Calculated properties

At the HSE06 level, TlYO3 (P63cm) shows a calculated least direct gap of 2.47 eV.

At the HSE06 level, Na5InSe4 (Pbca) shows a calculated least direct gap of 2.81 eV.

According to HSE06, BeGeN2 (Pmc21) has a calculated least direct gap of 4.86 eV, a calculated band gap with spin-orbit coupling of 4.86 eV, a density of 4.99 g/cm³ and an energy above competing phases of -152 meV/atom. When it is measured, the band gap is 4.9 eV (powder, diffuse reflectance).

At the HSE06 level, PdPtS2 (P42/m) shows a calculated least direct gap of 0.97 eV.

At the r2SCANh level, La2Pt2O7 (Fd-3m) shows a calculated least direct gap of 2.54 eV, a density of 8.93 g/cm³ and an energy above competing phases of -13 meV/atom.

At the HSE06 level, ZnSb2 (P21/c) shows a calculated least direct gap of 0.91 eV.

At the HSE06 level, ZnGaSnAs3 (P2221) shows a calculated least direct gap of 0.90 eV.

At the HSE06+D3 level, WMoTe2Se2 (P-6m2) shows a calculated least direct gap of 1.35 eV, a calculated band gap with spin-orbit coupling of 0.99 eV, a density of 9.20 g/cm³ and an energy above competing phases of 29 meV/atom.

According to HSE06, Y2Zr3O9 (P-1) has a calculated least direct gap of 5.44 eV and a calculated band gap with spin-orbit coupling of 5.44 eV.

At the HSE06 level, trifluorosulfonium tetrafluoroborate ((SF3)(BF4)) (P31c) shows a calculated least direct gap of 8.01 eV.

At the r2SCAN level, Cs3AgAl4O8 (Cmcm) shows a calculated least direct gap of 2.73 eV.

According to HSE06, MgAu2O4 (C2/c) has a calculated least direct gap of 2.83 eV.

According to HSE06+D3, ZnI2 (Ibam) has a calculated least direct gap of 4.11 eV, a density of 4.93 g/cm³ and an energy above competing phases of 30 meV/atom. In the lab, ZnI2 (I41/acd) shows a band gap of 4.75 eV. In the lab, ZnI2 (hexagonal) shows a density of 4.74 g/cm³.

According to r2SCAN, Cs2Ga2O(AsO4)2 (P-1) has a calculated least direct gap of 4.14 eV.

According to HSE06, Ca3Bi2Te6 (P2/m) has a calculated least direct gap of 1.67 eV.

According to HSE06, GePS (Pnma) has a calculated least direct gap of 1.47 eV.

At the r2SCAN level, HfCuPS (P3m1) shows a calculated least direct gap of 0.90 eV.

At the HSE06 level, Zn4Ga2Te5 (I41/amd) shows a calculated least direct gap of 0.63 eV and a calculated band gap with spin-orbit coupling of 0.60 eV.

According to HSE06, LaTa7O19 (Pm) has a calculated least direct gap of 4.45 eV, a density of 7.81 g/cm³ and an energy above competing phases of 27 meV/atom.

At the HSE06 level, BeSiPON3 (P21/m) shows a calculated least direct gap of 4.77 eV.

At the HSE06 level, ordered OsTe0.75Se1.25 (R3) shows a calculated least direct gap of 0.67 eV.

At the HSE06 level, La3YO6 (Ia-3) shows a calculated least direct gap of 4.80 eV, a calculated band gap with spin-orbit coupling of 4.54 eV, a density of 5.75 g/cm³ and an energy above competing phases of 21 meV/atom.

At the HSE06 level, stibiocolumbite (NbSbO4) shows a calculated least direct gap of 3.88 eV, a calculated band gap with spin-orbit coupling of 3.69 eV, a density of 5.62 g/cm³ and an energy above competing phases of -15 meV/atom. In the lab, NbSbO4 (Pna21) shows a band gap of 3.12 eV (powder) and a density of 5.728 g/cm³ (stibiocolumbite, calculated from X-ray cell).

According to HSE06, zinc tin phosphide (ZnSnP2) (Pmc21) has a calculated least direct gap of 1.42 eV. Measurements on ZnSnP2 (I-42d) find a band gap of 1.66 eV (298 K, direct).